DFT results

We ran PW91 on a (001) slab of Ni2Cu3 in No. 12 (d_slab = 15.9 Å) and found that its theoretical energy band gap is 0.00 eV.

We ran GGA-PBEsol on LiTiO2 in No. 141 and found that its cell volume per atom is 8.5 Å³/atom.

When Ga substituting for Zn (site 1 of 2) in CdZn2O3 in P3m1 (1 in 8) is calculated with GGA-PBE, the substitution energy is -0.89 eV.

We ran GGA-PBEsol on a neutral Sc vacancy in In2ScAlO6 in P-6m2 (40-atom cell) and found that its average outward breathing displacement of the defect's nearest neighbours is 0.071 Å and its largest displacement magnitude among host-lattice atoms is 0.536 Å.

Experiment gives NiSi (Pnma) a work function of 4.84 eV (approximate value). We ran GGA-PBEsol on a (001) slab of NiSi in No. 59 (d_slab = 14.0 Å) and found that its WF is 4.60 eV.

When the (11-20) surface of TiClF in P63/mmc (6.1 Å film) is calculated with r²SCAN (remark: doubtful), the electron affinity χ is 3.94 eV.

When a sheet of Sn2SeTe in P21/m (1 layer) is calculated with r²SCAN+rVV10, the E_vac − E_VBM is 4.41 eV.

As measured, LiF (Fm-3m) has an optical gap of 12.61 eV (at an unstated temperature). We ran GGA-PBEsol on rock-salt LiF and found that its theoretical largest Eg near the Fermi energy is 9.167 eV and its theoretical energy gap between occupied and unoccupied states is 9.167 eV.

We ran GGA-PBEsol on MgZnSn2O6 in No. 146 and found that its elastic stiffness constant C33 is 219.0 GPa, its elastic stiffness constant C44 is 49.41 GPa, its ν_VRH is 0.320, its polycrystalline longitudinal elastic wave velocity vl is 6.240 km/s, its polycrystalline transverse sound velocity is 3.208 km/s and its Debye temperature from elastic constants is 475.4 K.

When a (010) slab of PdNiGe2 in No. 26 (d_slab = 18.0 Å) is calculated with GGA-PBEsol, the surface energy γ is 1.72 J/m².

When HfWN2 in No. 187 is calculated with LDA, the mean density of states in a window of roughly ±0.4 eV centred on EF is 0.192 states/eV per atom.

When GaAs (zinc-blende, F-43m) is measured, the surface energy is 0.86 J/m² ((110) face). We ran bond-order (force field) on the (11-20) surface of wurtzite GaAs in P63mc (6.0 Å film) and found that its surface energy γ is 1.08 J/m².